1. GaTe (R$\bar{3}$m), two-dimensional crystal, 3 layers: GAM electron affinity 3.86 eV
2. HgCaO$_{2}$ (R$\bar{3}$m), (11$\bar{2}$0) surface plane, 3.6 Å film: r2SCAN+SOC electron affinity 2.37 eV
3. SrSiO$_{3}$ (Pna2$_{1}$), (010) surface plane, 5.6 Å film: LDA electron affinity 1.12 eV
4. NbK$_{2}$RbO$_{4}$ (I$\bar{4}$2m), (100) surface plane, 8.9 Å film: PBEsol electron affinity 2.63 eV
5. SiC, phosphorus incorporated on the silicon sublattice (P$_\text{Si}$) in a sheet, 6.25% P: SCAN electron affinity 2.65 eV
6. Mg2Al2S2Se3 (P-3m1), sheet, 2 layers: rVV10 electron affinity 3.70 eV
7. CaSn2Te3 (P-3m1), (11-20) surface, 4.5 Å film: r2SCAN electron affinity 3.08 eV
8. Hg$_{2}$MgTe$_{3}$ (Imm2), (010) surface plane, 13.8 Å film: HSE06 electron affinity 4.20 eV
9. ordered InP$_{0.75}$Sb$_{0.25}$, (11$\bar{2}$0)-oriented slab, about 11 Å thick ({110} on the underlying cubic axes): HSE12s electron affinity 4.01 eV
10. InSb$_{2}$Se (P$\bar{1}$), (010) surface plane, 13.9 Å film: MS-PBEl electron affinity 3.88 eV
11. Cs2IrClBr5 (I4mm), (100) surface, 14.7 Å film: HSE06 electron affinity 5.88 eV
12. ordered Cd$_{0.5}$Hg$_{0.5}$S, (100)-oriented slab, about 10 Å thick ({110} on the underlying cubic axes), with Se for the outermost S: LDA electron affinity 4.73 eV
13. Al$_{4}$GaP$_{4}$As (Cm), (010) surface plane, 5.8 Å film: TM electron affinity 5.08 eV
14. monoclinic SnCsCl$_{3}$, (001) surface plane, 7.7 Å film: LDA electron affinity 3.37 eV [expt.: SnCsCl3 (Pm-3m): electron affinity = 3.47 eV (film, IPES aligned with DFT DOS)]
15. ZnP$_{2}$ (Pna2$_{1}$), (100) surface plane, 4.6 Å film: r2SCAN electron affinity 3.43 eV
16. Mn$_{2}$MgO$_{8}$, rhenium incorporated on the manganese sublattice (Re$_\text{Mn}$) in a sheet, 1 in 6: PBEsol (remark: doubtful) electron affinity 6.48 eV
17. NiCo$_{2}$Rb$_{2}$S$_{4}$ (Fmmm), (110) surface plane, 9.8 Å film: r2SCAN+rVV10 electron affinity 3.40 eV
18. ordered GaSe$_{0.5}$S$_{0.5}$ (R3m), two-dimensional crystal, 1 layer: vdW-DF-C09 (remark: doubtful) electron affinity 3.57 eV
19. KHS (Cmcm), (100) surface, 4.6 Å film: PBEsol electron affinity 1.46 eV
20. GaBNP, sheet: SCAN+rVV10 electron affinity 3.95 eV
21. CoCuK$_{2}$H$_{6}$, (11$\bar{2}$0)-oriented slab, about 11 Å thick (on the ordered crystal's own axes): MS1 electron affinity 1.61 eV
22. Ga3As2Sb (P31m), (10-10) surface, 12.3 Å film: rSCAN electron affinity 3.93 eV
23. AgYS$_{2}$ (C2/m), (110) surface plane, 11.5 Å film: PBEsol electron affinity 3.35 eV
24. SrGeF$_{6}$ (Fm$\bar{3}$m), (110) surface plane, 8.9 Å film: HSE06 electron affinity 2.61 eV
25. SnPbS$_{2}$ (Pmmn), (010) surface plane, 8.8 Å film: r2SCAN electron affinity 3.45 eV
26. Ba$_{2}$Se$_{3}$ (Cmc2$_{1}$), (010) surface plane, 17.6 Å film: r2SCAN electron affinity 2.43 eV
27. Sc$_{2}$Se$_{3}$ (P$\bar{3}$m1), two-dimensional crystal, 1 layer: r2SCAN+D3(BJ) electron affinity 4.87 eV
28. LuYS$_{3}$ (Cmcm), (110) surface plane, 7.1 Å film: mBEEF electron affinity 3.97 eV
29. GdCrO4, (110) film, about 10 Å thick: HSE06 (remark: doubtful) electron affinity 6.03 eV
30. MgCN2 (I-42d), (110) surface, 6.3 Å film: HSE06 electron affinity 1.76 eV
31. TiLu$_{2}$O$_{5}$ (Cmcm), (001) surface plane, 15.4 Å film: HSE03 electron affinity 1.11 eV
32. AgBaSbSe$_{3}$ (P2$_{1}$/m), (010) surface plane, 12.7 Å film: HSE06 electron affinity 3.20 eV